First-principles data

According to SevenNet-l3i5 (machine-learned potential), a sheet of TiSTe (remark: without LO-TO splitting) has a highest zone-center phonon frequency of 310 cm⁻¹.

At the GFN1-xTB (tight binding) level, NbSi4C5 (No. 160) shows a volume of 11.8 Å³ per atom.

According to GGA-PBE, Ni3Sn (No. 225) has a volume of 13.1 Å³ per atom. Experiment gives it a volume of 13.37 Å³/atom (diffraction).

At the GGA-PBE level, ordered Sn0.2Si0.8C (No. 160) ((0001) in-plane biaxial strain of +4.5%) shows a volume of 12.6 Å³ per atom.